NbPI [P-6m2] was studied in rev-vdW-DF2, where its density of electronic states g(E) within roughly 0.2 eV on either side of the Fermi level equals 0.923 states/eV per atom. Within r²SCAN, Hf3O8Sn [P-4m2] (remark: doubtful: it includes the strain energy of another functional's geometry) is found to have an E_form of -3.35 eV/atom. Within HSE06@PBE, a sheet of GeSeSnTe (remark: doubtful) is found to have a conduction band minimum below the vacuum level of 3.05 eV. Within GGA-PBEsol, La2NiO10Ti3 [I-4m2] is found to have a density of electronic states g(E) within roughly 0.4 eV on either side of the Fermi level of 0.168 states/eV per atom. α-cristobalite SiO2 [P41212] was studied in GGA-PBE (remark: doubtful: it includes the strain energy of another functional's geometry), where its total energy with respect to the Pna21 structure equals 1.83 meV/atom. Co3NiSi8 [C2/m] (+0.5% biaxial strain in the (001) plane) was studied in GGA-PBEsol, where its distance from Si to its farthest first-shell neighbor equals 2.338 Å and its strain along the (001) plane normal equals -0.499 %. Within revPBE, ZnGeN2 [R3m] is found to have an E_form of 0.10 eV/atom. LuO3Y [R32] was studied in MACE-MPA-0+D3(BJ) (machine-learned potential), where its E_form equals -3.83 eV/atom. NbO6Pb2Zr [P4/mmm] (at 12 GPa) was studied in r²SCAN, where its change in cell volume equals -5.672 %. chromium vanadate (CrVO4) [Cmmm] (started as Cmmm) was studied in GGA-PBE, where its E_form equals -2.15 eV/atom. Within GGA-PBE, FeHf5Sb2 [I4/mcm] is found to have a largest on-site spin moment of 0.000 μB. Ge6Si5Sn [C2] was studied in GGA-PBEsol, where its E_form equals 0.03 eV/atom. cadmium oxide (CdO) [Fm-3m] (+1.6% uniaxial strain along [110], other dimensions held) was studied in GGA-PBEsol, where its strain energy E_s equals 2.056 meV/atom and its longitudinal stress in uniaxial tension (+) or compression (−) equals 3.094 GPa. A sheet of GeSc2Se2Te2 was studied in GGA-PBE (remark: doubtful), where its work function equals 5.07 eV. HgSe2Zn [R3m] was studied in r²SCANh, where its theoretical lowest direct band-gap energy E_dir equals 0.792 eV. Within MACE-MPA-0 (machine-learned potential), lithium indium telluride (LiInTe2) [R3m] (remark: without LO-TO splitting) is found to have an ω_max(Γ) of 374 cm-1. Within GGA-PBEsol, bcc iron [Im-3m] (+1.5% biaxial strain in the (111) plane) is found to have a net spin moment of 2.14 μB/atom. Experiment gives unstrained Fe (bcc, Im-3m) a saturation moment per atom of 2.2 μB. SrMg4Si3 [P4/mmm] was studied in PET-OMAD-S (machine-learned potential), where its elastic modulus C44 equals 41.50 GPa, its Voigt-Reuss-Hill Poisson ratio ν_VRH equals 0.205, its aggregate compressional wave velocity V_P equals 6.342 km s⁻¹, its v_t (polycrystal) equals 3.864 km s⁻¹ and its elastic Debye temperature θ_D equals 455.9 K. Within GGA-PBE, BrPZn2 [R-3m] is found to have an E_form of -0.27 eV/atom. Within LDA, Mo2Ru [P-3m1] is found to have a density of electronic states g(E) within roughly 0.2 eV on either side of the Fermi level of 1.318 states/eV per atom and an average band velocity magnitude at E_F of 4.029 10⁵ m/s. Al3NiRu [I4mm] (at 5 GPa) was studied in GGA-PBE, where its change in cell volume equals -3.015 %. Within GGA-PBE, HfO4W [P2_1] is found to have an E_form of -2.52 eV/atom. SiSn [I-4m2] (at 3 GPa) was studied in GGA-PBEsol, where its theoretical electronic band gap equals 0.00 eV. N5Ti3Zr2 [I4/mmm] was studied in RPBE, where its V/N equals 11.0 Å³ per atom. CaPb2 [P6_3/mmc] (-1% biaxial strain in the (0001) plane) was studied in GGA-PBEsol, where its V/N equals 30.5 Å³ per atom. Within GGA-PBE, AlIn2N5Sc2 [C2/m] (-0.75% uniaxial strain along [010]) (remark: doubtful) is found to have a directional harmonic mean hole mass ⟨1/m_h*⟩⁻¹ of 0.624 m₀. macedonite (lead titanate) was studied in GGA-PBEsol, where its lowest optical phonon frequency at Γ (imaginary shown as negative) equals 89.34 cm-1, its one-third of the trace of the high-frequency dielectric tensor equals 7.189, its long-wavelength refractive index n_∞ averaged over polarisation directions equals 2.681 and its linear birefringence (e-ray index minus o-ray index) equals -0.109. As measured, PbTiO3 (P4mm) has an electronic permittivity of 7 (300 K) and a refractive index of 2.75 (tetragonal, at 589 nm). titanium dioxide-B (+1.5% biaxial strain in the (100) plane) was studied in rigid-ion Morse (force field) (remark: doubtful: it relaxed to a cell whose proportions differ from the given one's by over 8%), where its strain energy E_s equals 3.069 meV/atom and its mean biaxial stress (tension positive) equals 2.305 GPa. Within PBE+D4, As7Ga7PSb [Cm] is found to have a density of electronic states g(E) within roughly 0.4 eV on either side of the Fermi level of 0.080 states/eV per atom. Within LDA, Ga2Se3TeTl2 [P3m1] (remark: doubtful: it includes the strain energy of another functional's geometry) is found to have an E_form of -0.27 eV/atom. Within SCAN, InAlPSb [R3m] (remark: doubtful: it includes the strain energy of another functional's geometry) is found to have an E_form of -0.24 eV/atom. Within PET-MAD-S 1.6 (machine-learned potential), TaHfW2N4 [Pmm2] (Pmm2 order with 22% unlike pairs) is found to have a V/N of 10.6 Å³ per atom.